Computed values

compound & symmetry & case & functional & remark & result & observed \\
\hline
3R-WS2 & R3m & - & revTPSS & - & hole mass (harmonic mean over directions) 0.660 m_e & WS2 (single-layer 2H, P63/mmc): hole mass = 0.45 m_e (monolayer, doped, 85 K, ARPES) \\
hexagonal AgAl (11-20) & P-6m2, #187 & 5.9 Å thin film & PBE & - & surface energy 0.82 J/m2 & - \\
tetragonal Al8LaY3 & P-4m2, #115 & neutral La antisite on the Y site (next to 12 Al, 2 La and 2 Y), 24-atom supercell, elemental reference states & MS2 & doubtful: it includes the strain energy of another functional's geometry & formation energy 0.05 eV & - \\
trigonal ordered Sc0.5Ga0.5N (11-20) & P3m1, #156 & 6.8 Å thin film & PBE & - & electron affinity 2.51 eV & - \\
monoclinic CoFe2Mn & P2/m, #10 & - & r2SCAN & - & density of states within about 0.4 eV of the Fermi level 0.633 states/eV per atom; spin polarisation near the Fermi level -31.31 %; largest spin moment on one atom 3.217 μB & - \\
B1 lithium fluoride (001) & - & 4.0 Å thin film & HSE06@PBE & - & ionization potential 9.46 eV & LiF (Fm-3m): ionisation energy = 12 eV (photoemission threshold, Eg + Ea) \\
wurtzite zinc oxide (10-10) & P6_3mc, #186 & 8.4 Å thin film & GLLB-SC & - & theoretical smallest direct gap 2.649 eV & bulk ZnO (P63mc): band gap = 3.2 eV (300 K) \\
tetragonal AgCsF3 & I4/mcm, #140 & - & WC & doubtful: it includes the strain energy of another functional's geometry & formation energy -1.98 eV/atom & - \\
SnSiGe2 & P3m1 & As substituting for Ge (next to 1 Ge and 3 Sn), under +2% of biaxial strain in the (0001) plane, 25% As & LDA & - & density of states within about 0.4 eV of the Fermi level 0.344 states/eV per atom & - \\
ZrTiN2 & R-3m & neutral Ti vacancy, 32-atom cell & PBE & - & density of states within about 0.4 eV of the Fermi level 0.343 states/eV per atom & - \\
orthorhombic Ga4RbSe4Te4Tl3 & C222, #21 & - & PBEsol & - & formation energy -0.51 eV/atom & - \\
1T-hafnium disulfide & P-3m1, #164 & - & LDA & - & theoretical band gap 0.86 eV & band gap = 1.7 eV \\